Calculated properties

rhombohedral KNbO3 (R3m) was studied in DD-r2SCANH, where its calculated bandgap equals 4.19 eV.
BaY3Al8 (P3m1) was studied in PET-OMat-S (machine-learned potential), where its E_form equals -0.41 eV/atom.
Within DFT (PBEsol), SnSi3CGe3 (Pmm2) is found to have a lowest zone-centre optic mode frequency (negative when imaginary) of 87.91 cm-1.
Within optB88-vdW, cubic MgO2 (-4.5% biaxial strain in the (001) plane, other dimensions held) (remark: without LO-TO splitting) is found to have a maximum zone-center phonon frequency (no LO-TO splitting) of 903 cm-1.
YTeF (No. 63) was studied in DFT-LDA (remark: doubtful: it includes the strain energy of another functional's geometry), where its E_form equals -2.72 eV/atom.
double perovskite TaAlSr2O6 (No. 225) (+3% biaxial strain in the (110) plane) was studied in DFT (PBEsol), where its lowest zone-centre optic mode frequency (negative when imaginary) equals -56.57 cm-1, its average ε∞ equals 4.388 and its n∞ (orientational average) equals 2.095.
NbAlMg2O6 (No. 225) was studied in G0W0+BSE, where its power reflection coefficient at 589 nm equals 12.87 % and its RI at 589 nm equals 2.119.
Within HSE12s, Ru2NiAl3 (P-3m1) (at 2.5 GPa) (remark: without LO-TO splitting) is found to have a maximum zone-center phonon frequency (no LO-TO splitting) of 373 cm-1.
Within r2SCAN meta-GGA, ScAgGeS4 (No. 82) is found to have an average electron effective mass of 0.96 m_e.
TaHf3N3 (No. 160) (on the lattice of Hf3ZrN3) was studied in SevenNet-0 (machine-learned potential), where its lowest zone-centre optic mode frequency (negative when imaginary) equals 48.94 cm-1.
Sr2ZrTiO6 (Pm) was studied in DFT (PBEsol) (remark: without LO-TO splitting), where its maximum zone-center phonon frequency (no LO-TO splitting) equals 824 cm-1.
CuNaSe (No. 63) (at 4 GPa) was studied in DFT (PBEsol), where its atomic volume equals 18.8 Å³ per atom. When CuNaSe (P4/nmm) at ambient pressure is measured, the volume is 19.11 Å³/atom (diffraction).
Sn2SiGe3 (No. 8) was studied in HSE06 hybrid DFT, where its lowest zone-centre optic mode frequency (negative when imaginary) equals 66.67 cm-1.
Within r2SCAN meta-GGA, TaNO (No. 12) (-2.4% biaxial strain in the (001) plane, other dimensions held) is found to have a static dielectric constant of 28.3.
Within PET-MAD-S 1.6 (machine-learned potential), SnRaNa2Se4 (No. 121) is found to have a bulk modulus K of 26 GPa.
Within DFT (PBEsol), ZnCuNi2 (No. 12) (remark: without LO-TO splitting) is found to have a maximum zone-center phonon frequency (no LO-TO splitting) of 286 cm-1.
Within revTPSS, LaRbO2 (No. 160) is found to have an atomic volume of 19.9 Å³ per atom. Experiment gives LaRbO2 (R-3m) a volume of 19.82 Å³/atom (diffraction).
Within SCAN, Sc6BiSbPS3 (C2) is found to have an electronic density of states near the Fermi level (within about 0.4 eV) of 0.414 states/eV per atom.
Ta7Ir (I4/mmm) was studied in HSE03 (remark: without LO-TO splitting), where its maximum zone-center phonon frequency (no LO-TO splitting) equals 195 cm-1.
Within G0W0+BSE, MgTe (No. 225) (at 1 GPa) is found to have a refractive index at 589 nm including excitonic effects of 3.111.
Within vdW-DF2, SnSb2Se2Te2 (No. 160) is found to have an atomic volume of 34.8 Å³ per atom.
Within SevenNet-0 (machine-learned potential), Mo3ZrCN (No. 44) is found to have a lowest zone-centre optic mode frequency (negative when imaginary) of 111.7 cm-1.
Within HSE06 hybrid DFT, Mg3ZnSn2O8 (R-3m) is found to have a calculated bandgap of 3.09 eV.
Within AM05, Pt3NbTa (No. 63) (remark: doubtful) is found to have an electronic density of states near the Fermi level (within about 0.2 eV) of 0.618 states/eV per atom.
AlSc2CaO (No. 123) was studied in LAK, where its electronic density of states near the Fermi level (within about 0.2 eV) equals 0.523 states/eV per atom.
Within HSE06 hybrid DFT, Ba4TeSI2 (P2/m) is found to have an E_form of -1.87 eV/atom.
Within DFT (PBEsol), MgK2GeSe4 (No. 121) is found to have a static dielectric constant of 8.9.
LiSr2CuAs2 (P-6m2) was studied in r2SCAN meta-GGA, where its E_form equals -1.07 eV/atom.
Within r2SCAN meta-GGA, MnCd2Se3 (No. 186) (remark: not the ground state) is found to have an average electron effective mass of 0.10 m_e.
SnGeBi2Te5 (No. 160) was studied in r2SCAN+rVV10, where its E_form equals -0.20 eV/atom.
Within r2SCAN-L, MoHfN2 (No. 174) is found to have an E_form of -1.18 eV/atom.
Within DFT (PBEsol), Nb2PbO6 (No. 12) (-1.5% biaxial strain in the (001) plane) (remark: without LO-TO splitting) is found to have a maximum zone-center phonon frequency (no LO-TO splitting) of 819 cm-1.